Computed values

At the PET-OMAD-S (machine-learned potential) level, α-tungsten trioxide (P4/ncc, no. 130) (uniaxial strain ∥ [001]: +1.5%) shows a volume of 13.8 Å³ per atom. In experiments on unstrained WO3 (P4/ncc), the volume is 13.74 Å³/atom (diffraction).